DFT results

According to DFT-PBEsol, Nb2VC3 (niobium vanadium carbide) [Immm, no. 71] has a volume of 10 Å³ per atom.
According to PET-OMAD-S (machine-learned potential), Sc2GaN3 (scandium gallium nitride) [Immm, no. 71] has a volume of 11 Å³ per atom.
At the DFT-PBEsol level, GaAlAsSb [P3m1, no. 156] shows a volume of 26 Å³ per atom.
Experimentally, AlAs (F-43m) has a volume of 22.67 Å³/atom (diffraction). According to DFT-PBEsol, zinc-blende AlAs [F-43m] has a volume of 23 Å³ per atom.
At the PBE+D3(BJ) level, Mg3CuCl8 [P2/m] shows a volume of 21 Å³ per atom.
At the PET-MAD-S 1.6 (machine-learned potential) level, ZnCd4S4Se [Cm, no. 8] shows a volume of 25 Å³ per atom.
According to DFT-PBE, Mo3InTe3 (molybdenum indium telluride) [P63/m, no. 176] has a volume of 26 Å³ per atom.
According to DFT-r2SCAN, Ta12SnGeSi2 [Fm-3, no. 202] has a volume of 17 Å³ per atom.
According to SevenNet-0 (machine-learned potential), Ti2HfCN2 [Imm2] has a volume of 11 Å³ per atom.
At the DFT-PBEsol level, ZnSnO3 [C2/m] shows a volume of 14 Å³ per atom.
At the PET-MAD-S 1.6 (machine-learned potential) level, D03 TaW3 shows a volume of 16 Å³ per atom.
Measurements on ZnGeAs2 (I-42d) find a volume of 22.40 Å³/atom (diffraction). At the DFT-PBEsol level, zinc germanium arsenide (ZnGeAs2) [R3m, no. 160] shows a volume of 23 Å³ per atom.